{"compound": "monoclinic Ag2GaBO4", "space_group": "#7", "method": "r2SCAN meta-GGA", "volume per atom [Å³/atom]": 11.3}
{"compound": "orthorhombic ZnHfMoO6", "space_group": "#30", "method": "r2SCAN meta-GGA", "volume per atom [Å³/atom]": 11.4}
{"compound": "monoclinic NiCoTe3", "space_group": "#12", "method": "r²SCAN+rVV10", "volume per atom [Å³/atom]": 20.8}
{"compound": "triclinic BaY2SnSe6", "space_group": "#2", "method": "r2SCAN meta-GGA", "volume per atom [Å³/atom]": 33.6}
{"compound": "orthorhombic BaNi2Cu2Au2ZnSn2", "space_group": "#65", "method": "r2SCAN meta-GGA", "volume per atom [Å³/atom]": 20.3}
{"compound": "tetragonal ScTa3", "space_group": "#129", "method": "r2SCAN meta-GGA", "volume per atom [Å³/atom]": 19.8}
{"compound": "rhombohedral CsMg(BF4)3", "space_group": "#167", "method": "r2SCAN meta-GGA", "volume per atom [Å³/atom]": 14.2}
{"compound": "tetragonal Nb3Cr2In", "space_group": "#131", "method": "r2SCAN meta-GGA", "volume per atom [Å³/atom]": 17.4}
{"compound": "orthorhombic Bi2Co2O5", "space_group": "#46", "method": "r²SCAN+U+rVV10", "volume per atom [Å³/atom]": 14.0}
{"compound": "hexagonal BaY2MnHPO2F2", "space_group": "#186", "method": "r2SCAN meta-GGA", "volume per atom [Å³/atom]": 16.2}
{"compound": "monoclinic MgC", "space_group": "#11", "method": "r²SCAN+rVV10", "volume per atom [Å³/atom]": 15.4}
{"compound": "orthorhombic NdPd3H4", "space_group": "#44", "method": "r²SCAN+rVV10", "volume per atom [Å³/atom]": 10.9}
{"compound": "L10 NiCu", "space_group": "#123", "method": "r2SCAN meta-GGA", "volume per atom [Å³/atom]": 10.9}
{"compound": "ZrNbC2", "space_group": "R-3m", "method": "r2SCAN meta-GGA", "volume per atom [Å³/atom]": 12.1}
{"compound": "trigonal Cr2CoGa", "space_group": "#164", "method": "r2SCAN meta-GGA", "volume per atom [Å³/atom]": 12.6}
{"compound": "rhombohedral CaTiAs2", "space_group": "#166", "method": "r2SCAN meta-GGA", "volume per atom [Å³/atom]": 21.2}
{"compound": "rhombohedral CdGe2VO6", "space_group": "#146", "method": "r²SCAN+U", "volume per atom [Å³/atom]": 10.7}
{"compound": "trigonal Li4InO2", "space_group": "#164", "method": "r2SCAN meta-GGA", "volume per atom [Å³/atom]": 10.8}
{"compound": "orthorhombic CrIrSi2", "space_group": "#62", "method": "r2SCAN meta-GGA", "volume per atom [Å³/atom]": 14.2}
{"compound": "tetragonal MgNb3Fe2Co2Al16", "space_group": "#123", "method": "r2SCAN meta-GGA", "volume per atom [Å³/atom]": 14.7}
{"compound": "LiZrON", "space_group": "Pmmn", "method": "r²SCAN+rVV10", "volume per atom [Å³/atom]": 10.8}
{"compound": "monoclinic La2AlO4", "space_group": "#14", "method": "r2SCAN meta-GGA", "volume per atom [Å³/atom]": 16.5}
{"compound": "monoclinic BaSrLa4Re8O24", "space_group": "#6", "method": "HSE06 hybrid DFT", "volume per atom [Å³/atom]": 13.0}
{"compound": "monoclinic Ru2IrO7", "space_group": "#14", "method": "r²SCAN+rVV10", "volume per atom [Å³/atom]": 10.5}
{"compound": "rhombohedral Ba2V3(PF6)F18", "space_group": "#146", "system": "spin polarization neglected", "method": "HSE06 hybrid DFT", "volume per atom [Å³/atom]": 28.5}
{"compound": "orthorhombic GeTe", "space_group": "#63", "expt.": "GeTe (Fm-3m): volume = 26.81 Å³/atom (diffraction)", "method": "r²SCAN+rVV10", "volume per atom [Å³/atom]": 30.8}
{"compound": "Zn2Ga2O5", "space_group": "R3m", "method": "r2SCAN meta-GGA", "volume per atom [Å³/atom]": 10.9}
{"compound": "tetragonal LaAl2Si2", "space_group": "#139", "method": "r2SCAN meta-GGA", "volume per atom [Å³/atom]": 19.2}
{"compound": "tetragonal Cr2WO4Cl4", "space_group": "#141", "method": "r²SCAN+U", "volume per atom [Å³/atom]": 25.7}
{"compound": "rhombohedral ZrVO3", "space_group": "#161", "method": "r²SCAN+U", "volume per atom [Å³/atom]": 11.8}
{"compound": "rhombohedral Zr2Co2NiCuAl2", "space_group": "#160", "method": "DFT (PBEsol)", "volume per atom [Å³/atom]": 13.9}
{"compound": "monoclinic VSBr", "space_group": "#11", "method": "r²SCAN+rVV10", "volume per atom [Å³/atom]": 22.0}